{"formula": "BaCu2S2", "sg": "I4/mmm", "case": "-1.5% uniaxial strain along [110]", "xc": "r²SCAN", "calculated direct band gap [eV]": 0.702, "observed": "unstrained BaCu2S2 (α, Pnma): band gap = 2.3 eV"}
{"formula": "C18H12F4", "sg": "P-1", "case": "-2% uniaxial strain along [010]", "xc": "r2SCAN+D3(BJ)", "calculated direct band gap [eV]": 1.663}
{"formula": "strontium lead nitride SrPb2N2", "sg": "No. 164", "xc": "HSE", "calculated direct band gap [eV]": 1.122}
{"formula": "As4GeS8", "sg": "F-43m", "xc": "HSE", "calculated direct band gap [eV]": 2.110, "median ħω of optical transitions [eV]": 4.492}
{"formula": "sodium sulfide NaS", "sg": "No. 64", "case": "shear strain of +1.5% between the [100] and [010] directions", "xc": "HSE", "calculated direct band gap [eV]": 3.083, "harmonic average of the effective mass of holes over crystal directions [m0]": 1.467, "strain energy [meV/atom]": 0.113, "τ [GPa]": 0.112}
{"formula": "Xe", "sg": "Im-3m", "case": "at 2 GPa", "xc": "LDA+SOC", "calculated direct band gap [eV]": 5.381, "observed": "Xe (Fm-3m) at ambient pressure: optical gap = 8.37 eV (n=1 exciton in vacuum-ultraviolet absorption)"}
{"formula": "copper indium bromide CuInBr4", "sg": "No. 12", "case": "biaxially strained by -2.4% in the (100) plane", "xc": "HSE", "remark": "doubtful: the differences between the cells may be largely numerical noise or rounding", "calculated direct band gap [eV]": 1.066}
{"formula": "InAl3BAs5", "sg": "No. 8", "xc": "r²SCAN", "calculated direct band gap [eV]": 1.118}